First-principles data

Task: estimate the r²SCAN+rVV10 result for KTlC₄ (space group Immm, No. 71).
Answer: density 4.10 g/cm3, signed distance to the hull of all other phases (positive above) 43 meV/atom, E_coh per atom 5.72 eV per atom and N(E_F) 0.30 per eV per atom

Q: What does r²SCAN+rVV10 give for Li₂HfS₃ (space group R3̄, No. 148)?
A: The net spin moment is 0.00 μB per atom.

Q: What does r²SCAN with the coupling to phonons give for CaSiH (space group Cmcm, No. 63)?
A: The electronic specific heat coefficient γ calculated with r2SCAN is 2.45 mJ/(mol K²).

Task: estimate the HSE result for ZrSnS₄ (space group P2/m, No. 10).
Answer: calculated energy band gap 0.77 eV

Task: estimate the r²SCAN result for TaNbC₂ (space group R3̄m, No. 166).
Answer: Allen-Dynes logarithmic average frequency ω_ln calculated with the r2SCAN functional 22.9 meV, intrinsic London penetration depth calculated with r²SCAN 38 nm, r2SCAN superconducting coherence length in the clean limit 45 nm, spread of SC gap Δ(k) over the FS, r2SCAN 28 % and twice the first moment of the Eliashberg function α²F(ω) in r2SCAN 1257 meV²

Experimentally, Mn5C2 (C2/c) has a volume of 9.66 Å³/atom (298 K, diffraction).
Q: What does r²SCAN give for Mn₅C₂ (space group C2/c, No. 15)?
A: The V/N is 10.3 Å³ per atom.

Task: estimate the r²SCAN result for Pd₃H₂ (space group P3̄m1, No. 164).
Answer: V/N 10.0 Å³ per atom

Task: estimate the r²SCAN result for Ba₂LaNbO₆ (space group C2/m, No. 12).
Answer: maximum zone-center phonon frequency without the nonanalytic correction 763 cm-1, Raman shift of the strongest line from 120 to 400 cm⁻¹ 379 cm-1, scattering efficiency S of the strongest band at Raman shifts from 120 to 400 cm⁻¹ 60.1 10⁻⁹ per cm and steradian, total Raman efficiency S_tot in the 120–400 cm⁻¹ window without LO lines 152.7 10⁻⁹ per cm and steradian and fraction of the full spectrum's integrated Raman intensity due to the strongest line from 120 to 400 cm⁻¹ 10 %

Q: What does r²SCAN give for ThCrB₄ (space group Pbam, No. 55)?
A: The E_form is -0.57 eV per atom.

Q: What does r²SCAN give for AgMoO₂(AsO₄) (space group Pnma, No. 62)?
A: The E_form is -1.46 eV per atom.

Task: estimate the r²SCAN result for LiPdAl2 (space group Fm-3m).
Answer: lowest principal value of ρ_e-ph at 300 K from the r2SCAN functional 5.79 uOhm cm, r2SCAN electrical resistivity anisotropy ratio (max/min) 1, phonon-limited resistivity at 77 K from the Ziman formula (r2SCAN) 0.69 uOhm cm, r2SCAN phonon-limited TCR at 300 K 0.39 % per K, Drude relaxation time at 300 K (r2SCAN) 16.0 fs and plasma energy ħω_p (r2SCAN) 7.27 eV

Task: estimate the PBEsol, harmonic result for RbDy2CuSe4 (space group Cmcm).
Answer: maximum phonon frequency (PBEsol) 214 cm-1, GGA-PBEsol frequency of the leading phonon instability (negative, 0 if absent) 0 cm-1, minimum PBEsol ω_opt at Γ (< 0 if imaginary) 26 cm-1, Cu-projected mean phonon frequency from PBEsol 123 cm-1, 1D u_rms (Cu, 298 K, PBEsol) 0.119 Å and 1D u_rms (Cu, 0 K, PBEsol) 0.0513 Å